crystal; space group; case; theory; remark; result; lab value
C10H12N2; Cc; P = 1.5 GPa; evGW@r²SCAN; -; theoretical minimum direct band gap 5.604 eV; -
yttrium nickel aluminum silicide Y2Ni4AlSi3; P-4m2; -; WC; doubtful: it includes the strain energy of another functional's geometry; ΔH_f -0.87 eV/atom; -
Co-Ga compound Co3Ga; Fm-3m; -; vdW-DF-cx; -; "density of electronic states g(E) within roughly 0.2 eV on either side of the Fermi level 1.291 states/eV per atom; mean Fermi velocity ⟨v_F⟩ 2.099 10⁵ m/s; spin polarization near the Fermi level -65.65 %; maximum spin magnetic moment on a single atom 1.624 Bohr magnetons"; -
TaZr2Ru4Ge2Si2; Immm; -; BLYP; -; density of electronic states g(E) within roughly 0.4 eV on either side of the Fermi level 0.569 states/eV per atom; -
La-Pt-Ga compound LaPtGa2; Cmcm; -; PET-MAD-S 1.6 (machine-learned potential); -; bulk modulus B 76 GPa; -
rhenium boride ReB3; R-3m; under biaxial strain of +1.5% in the (0001) plane; r2SCAN meta-GGA; -; atomic volume 9.3 Å^3/atom; -
KGdSeS; P2/m; -; r²SCAN0; -; theoretical band gap 3.52 eV; -
barium titanium phosphide BaTiP2; Cmcm; -; PET-OMAD-S (machine-learned potential); -; atomic volume 23.1 Å^3/atom; -
Ga4In3P5As2; R3m; under biaxial strain of +3% in the (0001) plane; HSE06 hybrid DFT; -; theoretical band gap 0.86 eV; -
Mg2As2O7; P-1; -; HSE06 hybrid DFT; -; theoretical band gap 5.26 eV; -
SnMn4Se2Te3; I-4m2; -; MACE-MPA-0 (machine-learned potential); without LO-TO splitting; top zone-centre optical mode 195 cm-1; -
Ga7AlS8; P3m1; -; rVV10; -; ΔH_f -0.79 eV/atom; -
Ca-Mn-Bi compound CaMn2Bi2; P-3m1; -; N12; "not the ground state; doubtful: it relaxed to a cell whose proportions differ from the given one's by over 8%"; "density of electronic states g(E) within roughly 0.2 eV on either side of the Fermi level 1.247 states/eV per atom; spin polarization near the Fermi level -46.66 %; maximum spin magnetic moment on a single atom 2.959 Bohr magnetons"; ordered moment 3.85 μB (trigonal CaAl2Si2-type, for Mn, neutron diffraction)
KAuTeSe2; C2/c; -; r2SCAN meta-GGA; -; Debye temperature Θ_D from the average sound velocity 99.35 K; -
Pt2ZnSi2; P-3m1; at 8 GPa; rVV10; -; density of electronic states g(E) within roughly 0.2 eV on either side of the Fermi level 0.325 states/eV per atom; -
titanium cobalt silicide TiCo2Si6; P-3m1; -; RPA@r²SCAN; -; ΔH_f -0.27 eV/atom; -
vanadium silver gold sulfide V4AgAuS8; Cm; P = 3 GPa; r2SCAN meta-GGA; -; density of electronic states g(E) within roughly 0.4 eV on either side of the Fermi level 0.562 states/eV per atom; -
4H-SiC; -; initially P63mc, polymorph 1; DFT (PBEsol); -; ΔH_f -0.27 eV/atom; formation enthalpy -66.6 kJ/mol (4H)
Au-Ga-Pb compound Au2GaPb2; Cmc2_1; -; DFT (PBEsol); -; ΔH_f -0.04 eV/atom; -
HgIn2PbI3Cl; P1; ordered, space group Cm, 42% unlike pairs; r2SCAN meta-GGA; -; atomic volume 36.3 Å^3/atom; -
iron boride Fe2B; I4/mcm; -; MVS; -; theoretical band gap 0.00 eV; band gap 0 eV (a metal, no gap)
Ni-Ag-Sn compound Ni2AgSn; Amm2; -; DFT (PBEsol); -; atomic volume 14.3 Å^3/atom; -
Lu-Li-Sn compound LuLiSn2; P4/nmm; -; DFT (PBEsol); -; atomic volume 22.0 Å^3/atom; -
sodium gold selenide NaAuSe; Cmme; -; MACE-MPA-0 (machine-learned potential); -; lowest optical phonon frequency at Γ (imaginary shown as negative) 46.61 cm-1; -